Simulation summary

Task: estimate the AK13 result for cubic BaSnO₃ (Pm-3m, No. 221).
Answer: theoretical band gap 1.66 eV
As measured, it has a band gap of 3.1 eV (perovskite).

Q: What does rev-vdW-DF2 give for SiP (R3m, No. 160)?
A: The formation enthalpy is -0.14 eV per atom.
In the lab, SiP (Cmc21) shows a formation enthalpy of -62 kJ/mol (298 K, relative to white phosphorus).

Task: estimate the GGA-PBEsol result for Ga₂AlPSb₂ (P3m1, No. 156).
Answer: bulk elastic modulus 59 GPa

Task: estimate the r2SCAN+D4 result for Cs₃SbS₃ (R3m, No. 160).
Answer: hole eff. mass (directional harmonic avg.) 2.558 m0

Task: estimate the GGA-PBEsol result for W₂S₅O (C2/m, No. 12).
Answer: volume per atom 26.1 Å³/atom

Q: What does r²SCAN give for Ga3P2Sb (I-4m2) (+2.4% biaxial strain in the (001) plane)?
A: The E_strain is 9.601 meV atom⁻¹ and the mean biaxial stress (tension positive) is 2.767 GPa.

Task: estimate the r²SCAN result for NbGaF₆ (P312, No. 149) ((0001) plane strained biaxially by +1.6%) (remark: doubtful: it relaxed to a cell whose proportions differ from the given one's by over 8%).
Answer: E_strain 0.219 meV atom⁻¹ and mean biaxial stress (tension positive) 0.112 GPa

Task: estimate the PET-MAD-S 1.6 (machine-learned potential) result for FeSi-type RuSi (P213) (-0.5% uniaxial strain along [110]).
Answer: E_strain 0.220 meV atom⁻¹ and tension-positive uniaxial stress -1.095 GPa

Task: estimate the GGA-PBEsol result for LaNiBi (F-43m, No. 216).
Answer: minimum optical phonon frequency ω_min at the Γ point (imaginary modes negative) 119.4 cm-1 and refractive index difference n_e − n_o 0.000

Q: What does GGA-PBEsol give for NbAs (P-6m2, No. 187) (remark: doubtful)?
A: The phonon-limited basal-plane resistivity at 300 K is 34.54 uOhm cm, the phonon contribution to the c-axis resistivity at 300 K is 12.76 uOhm cm, the λ_ep is 0.075 and the electronic MFP λ_e (T = 300 K) is 25.01 nm.
When NbAs (I41md) is measured, the resistivity is 281 μΩ cm (polycrystal, 300 K, four-probe) and the resistivity is 35 μΩ cm (single crystal, 300 K, electrical transport).

Q: What does GGA-PBEsol give for stannite Ag₂ZnSiSe₄ (I-42m, No. 121)?
A: The formation enthalpy is -0.32 eV per atom.

Q: What does r²SCAN give for FeIr₂Cd₃ (P4/mmm, No. 123) (with the lattice vectors of FeIr₂Al₃)?
A: The N(E) within ~0.2 eV of E_F is 0.417 states/eV per atom, the spin polarization ratio near the Fermi energy is -46.82 % and the highest spin moment of any atom is 2.614 μ_B.

Q: What does GGA-PBEsol give for InGa2Al (R-3m)?
A: The theoretical band gap is 0.00 eV.

Task: estimate the HSE result for Ba₂HgGe (Fm-3m, No. 225) (remark: doubtful: it includes the strain energy of another functional's geometry).
Answer: formation enthalpy -0.58 eV per atom

Q: What does rev-vdW-DF2 give for Mo₂RuAl₃ (P6₃/mmc, No. 194) (remark: doubtful: it includes the strain energy of another functional's geometry)?
A: The formation enthalpy is -0.28 eV per atom.

Q: What does PBEsol+D3(BJ) give for MgIn2S4 (P-42m)?
A: The minimum optical phonon frequency ω_min at the Γ point (imaginary modes negative) is 64.26 cm-1.

Task: estimate the HSE result for MgCu₂Zn₂O₅ (R3m, No. 160).
Answer: formation enthalpy -1.16 eV per atom

Q: What does PET-OMat-S (machine-learned potential) give for BeCd2Zn2Te5 (R3m)?
A: The minimum optical phonon frequency ω_min at the Γ point (imaginary modes negative) is 24.35 cm-1.

Task: estimate the HSE06+D3 result for TiAsPO₆F₂ (P3m1, No. 156) (remark: doubtful: the cell and its end members may not have kept one structure).
Answer: formation energy referenced to the P-3m1 phases of TiP₂O₆F₂ and TiAs₂O₆F₂ 8.610 meV atom⁻¹

Task: estimate the r²SCAN result for CaMnF₆ (R-3, No. 148) (under uniaxial strain of -4.5% in the [0001] direction, other dimensions fixed) (remark: without LO-TO splitting).
Answer: ω_max(Γ) 636 cm-1

Q: What does r²SCAN give for rhombohedral LaFeO₃ ((0001) plane strained biaxially by +2.4%)?
A: The volume per atom is 12.6 Å³/atom.
In the lab, unstrained LaFeO3 (Pnma) shows a volume of 12.10 Å³/atom (50 K, diffraction).

Task: estimate the r²SCAN result for GaAl₂Bi₃ (Imm2, No. 44) (with the lattice vectors of GaAl₂Sb₃).
Answer: mean distance to the closest neighbouring atom 2.665 Å and average distance from the Bi site to its 4 nearest neighbors 2.669 Å

Q: What does PET-MAD-S 1.6 (machine-learned potential) give for HfNbN₂ (Pmm2, No. 25)?
A: The bulk elastic modulus is 263 GPa.

Q: What does GGA-PBEsol give for Ni₅SnSb (P4/mmm, No. 123) (with the lattice vectors of Pt₅SnSb)?
A: The electrical resistivity at 300 K is 36.7 uOhm cm.

Task: estimate the GGA-PBEsol result for La₃YSc₄S₁₂ (Pm, No. 6) (remark: doubtful).
Answer: m_e* 0.92 m0

Q: What does rVV10 give for Ba2MnO2Cl2 (I4/mmm) (remark: not the ground state)?
A: The elastic constant C13 is 35.21 GPa, the elastic constant C33 is 82.28 GPa, the elastic constant C44 is 21.39 GPa, the highest spin moment of any atom is 3.899 μ_B, the Poisson's ratio (Voigt–Reuss–Hill average) is 0.303 and the longitudinal sound velocity v_l (polycrystalline) is 4.280 km/s.

Task: estimate the GGA-PBEsol result for Sc₂GeC (R3m, No. 160).
Answer: bulk elastic modulus 105 GPa

Task: estimate the GGA-PBEsol result for CoPd₂Al₃ (P-3m1, No. 164).
Answer: volume per atom 13.2 Å³/atom

Q: What does r²SCAN give for monoclinic HfO₂ (P2₁/c, No. 14) (at 4 GPa)?
A: The volume per atom is 11.1 Å³/atom.
Experimentally, HfO2 (P21/c) at ambient pressure has a volume of 11.53 Å³/atom (diffraction).

Q: What does GGA-PBEsol give for LiAgSc₂S₄ (I-4, No. 82)?
A: The m_e* is 0.95 m0.

Q: What does GGA-PBEsol give for MnAu₅ (P-62m, No. 189) (+2.25% shear, axes [0001] and [1-100])?
A: The net magnetic moment μ is 0.71 μB/atom.

Task: estimate the HSE result for Nb₂MoW (Ama2, No. 40).
Answer: volume per atom 16.9 Å³/atom